At the PW91 level, rhombohedral Ga2CS (No. 160) shows a calculated band gap of 0.92 eV. Experimentally, bulk Sb2S3 (orthorhombic, Pnma) has a band gap of 1.7 eV (300 K). At the PBE+D3 level, an atomically thin sheet of rhombohedral Sb2S3 (No. 166) (2 layers thick) shows a calculated band gap of 0.53 eV. According to HSE06@PBE, the (11-20) surface of CdZnTe2 (P3m1) (4.5 Å film) has a calculated band gap of 3.11 eV. According to DFT (LDA), a (110) slab of tetragonal PbInTe2 (No. 123) (slab thickness = 6.3 Å) has a calculated band gap of 0.00 eV. According to r2SCAN+D4, the (100) surface of Ga3AsSb2 (I-4m2) (4.2 Å film) has a calculated band gap of 1.00 eV. According to DFT (PBEsol), MnCo (P4/mmm) has a calculated band gap of 0.00 eV. At the GLLB-SC level, an atomically thin sheet of monoclinic PtSnZr2S8 (No. 12) (2 layers thick) shows a calculated band gap of 1.90 eV. According to DFT (LDA), a (110) slab of tetragonal ScYN2 (No. 123) (slab thickness = 7.1 Å) (remark: doubtful: the gap is so narrow that the bands may be crossed or inverted) has a calculated band gap of 0.08 eV. In experiments on bulk Ga2PAs (alloy, F-43m), the band gap is 2.0 eV (300 K). According to DFT (PBE), a (11-20) slab of trigonal Ga2PAs (No. 156) (slab thickness = 9.8 Å) has a calculated band gap of 1.40 eV. According to DFT (LDA), a (11-20) slab of trigonal Al2GaInN4 (No. 156) (slab thickness = 6.5 Å) has a calculated band gap of 1.39 eV. At the HSE03 level, KLaTi2O6 (I-42m) shows a calculated band gap of 3.23 eV. At the HSE06@PBE level, an atomically thin sheet of rhombohedral B4N3P (No. 166) (1 layer thick) shows a calculated band gap of 4.39 eV.